DFT results

At the r²SCAN level, rhodochrosite (MnCO3) [R-3c] (+1% uniaxial strain along [0001]) shows a maximum local spin moment of 4.565 Bohr magnetons, an E(ε) − E(0) of 0.213 meV/atom and a longitudinal stress in uniaxial tension (+) or compression (−) of 0.907 GPa. Experiment gives unstrained MnCO3 (calcite, R-3c) an ordered moment of 5 μB (for Mn). At the HSE level, UAu2 [P6/mmm] (remark: not the ground state; doubtful: it relaxed to a cell whose proportions differ from the given one's by over 8%) shows an average volume per atom of 21.2 Å³ per atom. Measurements on it find a volume of 20.31 Å³/atom (diffraction). According to r²SCAN+D3(BJ), C6H6S6 [P2_1/c, No. 14] (at 1.5 GPa) has a calculated VBM–CBM gap of 2.44 eV. At the rev-vdW-DF2 level, WSe3 [P-42_1m, No. 113] shows an electronic density of states near the Fermi level (within about 0.4 eV) of 0.628 states/eV per atom and a relative total energy (P4/mbm phase taken as zero) of 181.8 meV/atom. According to rev-vdW-DF2, demicheleite-(Br) (BiSBr) [Pnma] (remark: doubtful) has a mh* (harmonic average over directions) of 0.928 m₀. According to GGA-PBEsol, Nb2Mo5 [C2/m, No. 12] has an electronic density of states near the Fermi level (within about 0.2 eV) of 0.522 states/eV per atom. According to MGGAC, ErAlB2O6 [R-3, No. 148] has a maximum local spin moment of 2.952 Bohr magnetons. According to GGA-PBEsol, MgZnO2 [P3m1, No. 156] has a frequency of the lowest Γ-point optical mode (negative values denote imaginary frequencies) of 130.8 cm-1, an average ε∞ of 3.802 and a polarization-averaged long-wavelength refractive index of 1.950. According to r²SCAN, CrSi [P213] (-1.5% uniaxial strain along [110]) has a density ρ of 5.660 g/cm^3, an avg. NN distance rNN of 2.279 Å, a minimum distance from Cr to its nearest neighbors of 2.270 Å, a maximum first-shell bond length around chromium of 2.813 Å and a mean strain normal to the load axis of 0.384 %. In experiments on unstrained CrSi (P213), the density is 5.43 g/cm³ (pycnometry). According to LDA, Ti3Ru4Ni2Al3 [P3m1] has an electronic density of states near the Fermi level (within about 0.4 eV) of 0.532 states/eV per atom. According to MN15-L, Rn [Fm-3m] has an electron effective mass m* of 0.39 m₀. At the r²SCAN level, PbSnO3 [R-3, No. 148] (+3% uniaxial strain along [1-100]) shows an average volume per atom of 17.1 Å³ per atom. Experimentally, unstrained PbSnO3 (Fd-3m) has a volume of 15.39 Å³/atom (diffraction). According to GGA-PBEsol, Ag4InSn2Sb [Pmm2, No. 25] (remark: without LO-TO splitting) has a highest phonon wavenumber at q = 0 (without LO–TO splitting) of 148 cm-1. According to GAM, HfIr [P4/mmm, No. 123] has an electronic density of states near the Fermi level (within about 0.2 eV) of 0.798 states/eV per atom, a Fermi-surface average of vF of 4.708 10⁵ m/s, a G_Hill of 74.71 GPa, a polycrystalline Young's modulus (Hill) of 198.9 GPa, an elastic tensor component C11 of 279.1 GPa and an elastic tensor component C12 of 114.2 GPa. According to GGA-PBEsol, Ga8P7Sb [I-42m, No. 121] has an electron effective mass m* of 0.15 m₀. At the optPBE-vdW level, LiAgGe2 [P-6m2, No. 187] shows an average volume per atom of 33.8 Å³ per atom.